First-principles data

orthorhombic WReB (tungsten rhenium boride) in Fmmm | PBE | lattice parameter a 4.710 Å | b 7.805 Å | c-axis length 7.848 Å | density 17.54 g/cm3 | mean nearest-neighbour (NN) spacing 2.365 Å | smallest interatomic separation 2.355 Å
orthorhombic silica(110) surface in C2221, thickness t = 12.9 Å | HSEsol | calculated VBM–CBM gap 3.99 eV [measured: bulk SiO2 (amorphous, fused silica): band gap 8.9 eV]
hexagonal ScCd3 intermetallic in P63/mmc, scandium-site lutetium (Lu_Sc), 1 in every 6 substituted | PBE (remark: doubtful: it includes the strain energy of another functional's geometry) | energy of substitution 0.10 eV
α-boron in R-3m, neutral single vacancy (Vac_B) (6-fold site), supercell of 48 atoms | PBEsol | calculated widest gap in the density of states around EF 0.363 eV | calculated E_gap (HOMO-LUMO) 0.000 eV [measured: undoped B (phase not stated): band gap 1.55 eV (298 K)]
orthorhombic CSi2(100) surface in Imm2, thickness t = 9.7 Å | PBE | calculated VBM–CBM gap 0.53 eV
In2GaSbAs2 in P3m1, (11-20) surface, 4.4 Å film | PBE | γ_surf 0.36 J/m2
monoclinic NbW2S6 (niobium tungsten sulfide) in Cm, 2D sheet, 1 layer thick | PBE+D3(BJ) | E_f -0.93 eV atom⁻¹
hexagonal ThAg2 intermetallic in P6/mmm | PBEsol | Fermi-surface average of vF 4.276 10⁵ m/s
tetragonal silver indium sulfide(110) surface, thickness t = 4.2 Å | r2SCAN | ionization energy 6.32 eV
triclinic MgH2MoO5 in P-1 | PBEsol (remark: doubtful: it includes the strain energy of another functional's geometry) | E_f -1.93 eV atom⁻¹
cubic CsO4Cl(001) surface in F-43m, thickness t = 16.2 Å | PBE0@PBE | ionization energy 8.77 eV
monoclinic ordered Al0.5In0.5P0.25As0.75 in Pm | r2SCAN | average volume per atom 24.8 Å3/atom
trigonal InGa2BP4 in P3m1, indium-site tin (Sn_In), 1 in every 4 substituted | PBE | lattice parameter a 3.809 Å | c-axis length 12.68 Å | ⟨dNN⟩ (dopant site, 4-fold coordination) 2.497 Å | lattice volume change on a per-atom basis 0.585 %
tetragonal ordered Hf0.5Zr0.5GeO4 in I-4, germanium-site niobium (Nb_Ge) (site 1 of 2), 1 in every 4 substituted | PBE | total magnetization of the cell 1 Bohr magnetons
monoclinic Al12P9Sb2As in Cm | r2SCAN | lattice parameter a 6.860 Å | b 11.88 Å | c-axis length 13.17 Å
rhombohedral Nb2CN in R-3m, neutral niobium vacancy defect (Vac_Nb), 28 atoms per supercell, pure elements as reference | PBE (remark: doubtful: it includes the strain energy of another functional's geometry) | formation enthalpy 2.19 eV
Hf2CN in R-3m, neutral N-on-C antisite, 28-atom cell, from the pure elements | PBE | formation enthalpy -1.38 eV
rhombohedral PdCuSi4 (palladium copper silicide) in R-3m | optB86b-vdW (remark: doubtful: it includes the strain energy of another functional's geometry) | E_f 0.01 eV atom⁻¹
rhombohedral antimony telluride, ε_biaxial = +3%, strain plane (0001) | PBEsol+D3(BJ) | calculated E_gap (HOMO-LUMO) 0.000 eV
TiO2 in P42/nmc | PBE+U | average volume per atom 10.3 Å3/atom [measured: TiO2 (P42/mnm): volume 10.39 Å³/atom (diffraction)]
cerussite (PbCO3) in Pnma, (001) surface, 17.1 Å film | SCAN | ionization energy 6.30 eV
WGeSi in Cmcm, (010) surface, 12.1 Å film | PBE | near-Fermi-level density of states (DOS, window half-width ≈ 0.2 eV) 0.527 states/eV per atom
monoclinic ordered Ge1.5Si1.5N4 in C2, neutral silicon vacancy defect (Vac_Si) (site 1 of 2), supercell of 28 atoms | PBE (remark: doubtful) | max. atomic spin moment ms 0.461 Bohr magnetons
monoclinic ordered Sc1.5Al0.5YN3 in C2 | r2SCAN (remark: doubtful) | electron band mass 0.34 mₑ